formula & space group & method & remark & ΔH_f [eV/atom] & experimental value \\
\hline
CsLu7Se11 (cesium lutetium selenide) & Cmce & MS2 & - & -1.9 & - \\
Li2GeO3 (lithium metagermanate) & Cmc2_1 & PBE+D3 & - & -2.0 & - \\
Ba3Sr2Ti5O15 (barium strontium titanium oxide) & C2/m & SCAN & - & -3.5 & - \\
Pd(IO3)2 & Pbca & LAK & - & -0.4 & - \\
Mg48Si34O85(OH)62 & Pm & GGA-PBE & - & -2.3 & formation enthalpy = -70942 kJ/mol (antigorite, 298 K, natural sample A, slight iron content, drop solution calorimetry) \\
full-Heusler Ru2SiTi & - & BEEF-vdW, with its ensemble's spread & - & -0.9 & - \\
Th2Se5 (thorium selenide) & Pbcn & BEEF-vdW & - & -1.5 & - \\
B2 cesium chloride & - & PBE+D3 & - & -2.1 & formation enthalpy = -443.04 kJ/mol (298 K) \\
CeNaP2Se6 & P2_1/c & PBE+D3 & - & -0.8 & - \\
NaBrO3 (sodium bromate) & P2_13 & HSE06+D3 & - & -0.6 & formation enthalpy = -334.1 kJ/mol (298.15 K, National Bureau of Standards evaluation of thermochemical measurements) \\
α-silver orthovanadate & - & vdW-DF-cx & - & -1.1 & - \\
mullite-type Bi2Fe4O9 & - & revTPSS & - & -1.2 & - \\
Cs2TeI6 (cesium tellurium iodide) & Fm-3m & r2SCAN0 & - & -1.0 & - \\
I6Pb5S2 & C2/m & r2SCAN, corrected for spin-orbit coupling & - & -0.6 & - \\
LaOBr (lanthanum oxybromide) & P4/nmm & vdW-DF2 & - & -3.2 & - \\
monoclinic zinc diarsenide & - & r2SCANh & - & -0.2 & formation enthalpy = -73.61 kJ/mol (emf of a molten-salt cell) \\
Ag6Mo10O33 & P-1 & PBE+U & it relaxed far from the starting structure & -1.6 & - \\
CsCl-type AlIr & - & HSE06, corrected for spin-orbit coupling & - & -1.1 & formation enthalpy = -185 kJ/mol (give or take 0.018, by direct synthesis calorimetry) \\
BaNd2ZnO5 & I4/mcm & r2SCAN+D3 & - & -3.1 & - \\
green phase Y211 & - & DFT-LDA & - & -3.1 & formation enthalpy = -2656 kJ/mol (orthorhombic Pnma, 298 K, dissolution calorimetry) \\
intermetallic YAu3 & Pmmn & r2SCAN+rVV10 & - & -0.8 & - \\
α-magnesium antimonide & - & HSE06 hybrid DFT & - & -0.5 & formation enthalpy = -300.1 kJ/mol \\
TiOBr (titanium oxybromide) & Pmmn & MS2 & - & -2.3 & - \\
HoPO4 & I41/amd & DFT-LDA & - & -3.4 & formation enthalpy = -1972 kJ/mol (powder, 298.15 K, oxide-melt solution calorimetry) \\